We ran HSE06@PBE on a neutral F vacancy (V_{F}) in matlockite-type BaFCl (simulation box of 24 atoms) and found that its calculated maximum bandgap in the neighbourhood of the Fermi energy is 5.051 eV, its calculated E_gap (HOMO-LUMO) is 1.160 eV, its net spin magnetization integrated over the cell is 1 Bohr magnetons and its maximum atom-resolved spin moment is 0.028 Bohr magnetons.
We ran AM05 on a neutral Se vacancy (V_{Se}) in GeSc2SeTe3 (Imm2) (simulation box of 35 atoms) (remark: doubtful: the moment doesn't fit the electron count, so bands are partly filled on this k-mesh) and found that its calculated maximum bandgap in the neighbourhood of the Fermi energy is 0.327 eV and its calculated E_gap (HOMO-LUMO) is 0.000 eV.
When Br at the Cl position (Br_{Cl}) in LiCl (lithium chloride) (P3m1) (1 in every 18 substituted) is calculated with HSE06@PBE, the calculated maximum bandgap in the neighbourhood of the Fermi energy is 6.920 eV and the calculated E_gap (HOMO-LUMO) is 6.920 eV. In experiments on undoped LiCl (Fm-3m), the band gap is 9.33 eV.
We ran PBE0@PBE on AlPO4 (I-4) (under -1% of biaxial strain in the (001) plane) and found that its calculated maximum bandgap in the neighbourhood of the Fermi energy is 8.407 eV and its calculated E_gap (HOMO-LUMO) is 8.407 eV. When unstrained AlPO4 (phase not stated) is measured, the optical gap is 8.1 eV.
When Sb substituting for Se in SnSSe (P21/m) (1 in 8) is calculated with r2SCAN+D3(BJ), the calculated maximum bandgap in the neighbourhood of the Fermi energy is 0.455 eV and the calculated E_gap (HOMO-LUMO) is 0.000 eV. Experiment gives SnSSe (alloy, P-3m1) a band gap of 1.59 eV (nanostructure, diffuse reflectance).
We ran r2SCAN on neutral Pb on the Si site (Pb_{Si}) in PbSiC2 (P-4m2) (simulation box of 32 atoms) and found that its calculated maximum bandgap in the neighbourhood of the Fermi energy is 1.118 eV and its calculated E_gap (HOMO-LUMO) is 1.118 eV.
We ran RPBE+D3 on P at the Se position (P_{Se}) (site 1 of 2) in KNaLi2Se2 (P4mm) (+1% equibiaxial strain parallel to (001), P doping level 25%) and found that its calculated maximum bandgap in the neighbourhood of the Fermi energy is 1.671 eV and its calculated E_gap (HOMO-LUMO) is 0.000 eV.
We ran LDA on a neutral Bi-on-Te antisite (site 1 of 6) in ScBi2SbTe6 (Cm) (30-atom cell) and found that its calculated maximum bandgap in the neighbourhood of the Fermi energy is 0.369 eV and its calculated E_gap (HOMO-LUMO) is 0.000 eV.
When K2LiAgS2 (P-4m2) is calculated with revPBE+D3(BJ), the calculated maximum bandgap in the neighbourhood of the Fermi energy is 1.672 eV and the calculated E_gap (HOMO-LUMO) is 1.672 eV.
When S at the P position (S_{P}) (site 6 of 6) in GaAl5P6 (Pm) (1 in every 12 substituted) is calculated with PBEsol, the calculated maximum bandgap in the neighbourhood of the Fermi energy is 1.275 eV and the calculated E_gap (HOMO-LUMO) is 0.000 eV.
When a neutral B vacancy in cristobalite-type BPO4 (I-4) (30-atom cell) is calculated with HSE06, the calculated maximum bandgap in the neighbourhood of the Fermi energy is 6.220 eV, the calculated E_gap (HOMO-LUMO) is 1.696 eV, the net spin magnetization integrated over the cell is 3 Bohr magnetons and the maximum atom-resolved spin moment is 0.556 Bohr magnetons.
We ran SCAN on Ta2O5 (C2/m) and found that its calculated maximum bandgap in the neighbourhood of the Fermi energy is 3.580 eV and its calculated E_gap (HOMO-LUMO) is 3.580 eV. Measurements on Ta2O5 (phase not stated) find a band gap of 4.0 eV.
When Ti substituting for Sc (site 2 of 3) in Sc2AlN3 (P2/m) (1 in 8) is calculated with PBE, the calculated maximum bandgap in the neighbourhood of the Fermi energy is 0.238 eV and the calculated E_gap (HOMO-LUMO) is 0.000 eV.
We ran PBEsol on MgF2 (P3121) and found that its calculated maximum bandgap in the neighbourhood of the Fermi energy is 6.514 eV and its calculated E_gap (HOMO-LUMO) is 6.514 eV. In experiments on MgF2 (P42/mnm), the band gap is 12.4 eV (reflectance).
We ran r2SCAN on I at the Se position (I_{Se}) (site 1 of 3) in a sheet of HfSSe (1 in every 9 substituted) and found that its calculated maximum bandgap in the neighbourhood of the Fermi energy is 1.293 eV and its calculated E_gap (HOMO-LUMO) is 0.000 eV.
When w-aluminium nitride is calculated with PBEsol, the calculated maximum bandgap in the neighbourhood of the Fermi energy is 3.923 eV and the calculated E_gap (HOMO-LUMO) is 3.923 eV. When it is measured, the band gap is 6.2 eV (2H, direct).